GGA-PBE gives ordered In0.25Ga0.5Al0.25P [Cm, no. 8] (biaxial ε∥ = +1%, (010) plane) a longest distance from P to its first shell of neighbours of 2.579 Å and a strain normal to the (010) plane of -0.543 %.

GGA-PBE gives ordered Sc0.5Ga0.5N [P3m1, no. 156] (+1.8% [11-20]/[0001] shear strain) (remark: doubtful) a hole mass (harmonic mean over directions) of 0.750 m_e.

GGA-PBEsol gives Bi3Na [Pm-3m, no. 221] a density of states within about 0.2 eV of the Fermi level of 0.568 states/eV per atom.

r²SCAN gives HfZr2N3 [Cm] (+2.4% uniaxial strain along [001]) a density of states within about 0.4 eV of the Fermi level of 0.251 states/eV per atom, an energy relative to the unstrained cell of 6.694 meV/atom and a uniaxial stress, positive in tension of 7.393 GPa.

GGA-PBE predicts that ZrSiS [P4/nmm, no. 129] (biaxial ε∥ = -1.2%, (001) plane) has a lowest optical phonon at the zone centre (negative if imaginary) of 130.6 cm⁻¹.

r2SCAN+D4 predicts that BiSe [P2_1/c, no. 14] (remark: doubtful: it includes the strain energy of another functional's geometry) has a formation energy of -0.2 eV/atom. Experimentally, BiSe (P-3m1) has a formation enthalpy of -0.249 eV/atom (298.15 K, direct synthesis calorimetry).

LDA predicts that CoTi [P-6m2, no. 187] has a formation energy of -0.1 eV/atom. Experiment gives CoTi (Pm-3m) a formation enthalpy of -82.6 kJ/mol (298 K, direct synthesis calorimetry).

PET-OMAD-S (machine-learned potential) gives ordered Si0.5Ge0.5 [R-3m, no. 166] a formation energy of 0.0 eV/atom.

PET-OMat-S (machine-learned potential) predicts that NaH [Fm-3m] (+2.4% uniaxial strain along [001]) has a volume of 14 Å³/atom. Measurements on unstrained NaH (Fm-3m) find a volume of 14.53 Å³/atom (diffraction).

GGA-PBEsol gives CuSbS2 [Pnma, no. 62] (uniaxial [001] strain of +1%, laterally clamped) an energy relative to the unstrained cell of 0.493 meV/atom and a uniaxial stress, positive in tension of 0.941 GPa.

GGA-PBEsol gives Sn4PbSeTe4 [I4/mmm, no. 139] (biaxial ε∥ = +2%, (001) plane) a volume of 32 Å³/atom.

GGA-PBEsol predicts that a sheet of YBiTa2O4S4 has a hole mass (harmonic mean over directions) of 0.397 m_e.